Simulation summary

| crystal | symmetry | case | theory | remark | EA [eV] | experimental value |
|---|---|---|---|---|---|---|
| ordered WS1.5Se0.5 | #7 | two-dimensional crystal, 1L | DFT-PBEsol | doubtful | 3.54 | - |
| InAlSe2 | I4/mcm | (100) surface, 4.1 Å film | DFT-PBEsol | - | 5.32 | - |
| Lu2Te3 | Fddd | (001) surface, 18.9 Å film | DFT-r2SCAN | - | 4.01 | - |
| RuAsSe(110) | #14 | 8.2-Å-thick slab | HISS | - | 4.65 | - |
| Y2MgBaO5(100) | #71 | 3.8-Å-thick slab | mBEEF | - | 1.67 | - |
| HgCs2F4(001) | #139 | 7.1-Å-thick slab | DFT-PBEsol | - | 2.65 | - |
| K3VO4 | I-42m | (100) surface, 8.3 Å film | DFT-PBEsol | - | 2.24 | - |
| ZnKP | - | (11-20)-cut slab, thickness of about 8 Å, with substitution of the outermost K by Rb | DFT-HSE06 | - | 1.80 | - |
| WTe2 | P-6m2 | sheet, 2 layers | LDA+SOC | - | 4.01 | - |
| VNICl3 | - | S on the Cl site (S_Cl) (site 3 of 3) in a sheet, S doping level: 8.33% | DFT (LDA) | doubtful | 6.07 | - |
| K2RbI3(010) | #71 | 10.7-Å-thick slab | vdW-DF3-opt1 | - | 1.86 | - |
| Ag2GeS3 | Imm2 | (100) surface, 7.6 Å film | BEEF-vdW | - | 4.42 | - |
| Zn2MgS3(100) | #36 | 11.6-Å-thick slab | DFT-HSE06 | - | 3.16 | - |
| TlScGeCl6 | - | (11-20)-cut slab, approximately 10 Å thick, indexed in the unit cell of the ordered structure | vdW-DF3-opt2 | - | 3.84 | - |
| WSTe | - | neutral W vacancy (VW) (12-fold site) in a sheet, 36-atom supercell | MS0 | - | 4.64 | - |
| ordered Cd0.2Hg0.8Se0.4Te0.6(100) | #119 | 4.5-Å-thick slab | r2SCAN+D4 | - | 4.04 | - |
| Sb2OS2(110) | #36 | 3.7-Å-thick slab | DFT-r2SCAN | - | 4.06 | - |
| Ti2Se3(10-11) | #167 | 10.3-Å-thick slab | r2SCAN+SOC | - | 5.04 | - |
| Cu2TeCl6 | - | two-dimensional crystal | DFT-r2SCAN | - | 4.40 | - |
| Cs3F2Cl(10-10) | #164 | 11.4-Å-thick slab | PBEsol+D3(BJ) | - | 0.76 | - |
| ε-InSe | #187 | two-dimensional crystal, 3-layer-thick film | SCAN | - | 4.59 | InSe (layered, R3m): electron affinity = 4.45 eV (few layers) |
| Ta2SrO6(010) | #12 | 7.7-Å-thick slab | DFT-HSE06 | - | 2.08 | - |
| Cs2AgFeCl6 | Fm-3m | (110) surface, 10.7 Å film | AM05 | not the ground state | 5.38 | - |
| VRb2Cl3F(100) | #71 | 4.2-Å-thick slab | DFT-HSE06 | not the ground state | 1.25 | - |
| Cd3Hg2SeTe4 | R3m | (11-20) surface, 4.5 Å film | DFT-HSE06 | - | 3.36 | - |
| Sc2Bi2Sb2Te9 | - | neutral Te vacancy (site 3 of 9) in a sheet, 30-atom cell | DFT-HSE06 | doubtful | 4.61 | - |
| SbSeCl | - | Br on the Cl site (BrCl) in a sheet, 1/12 substitution | DFT-PBEsol | doubtful | 4.53 | - |
| Pb4SnS2Se3 | Cm | (010) surface, 6.4 Å film | DFT-PBEsol | - | 3.99 | - |
| CoCa2TeO6(010) | #14 | 5.6-Å-thick slab | DFT-r2SCAN | - | 4.82 | - |
| CdRbGeAs2(010) | #2 | 15.6-Å-thick slab | DFT-r2SCAN | - | 2.62 | - |
| Sn3Ti2S4Se6 | #8 | two-dimensional crystal, 1L | r2SCAN+D3(BJ) | doubtful | 5.48 | - |
| SrSeO4(001) | #88 | 12.1-Å-thick slab | DFT-HSE06 | - | 2.68 | - |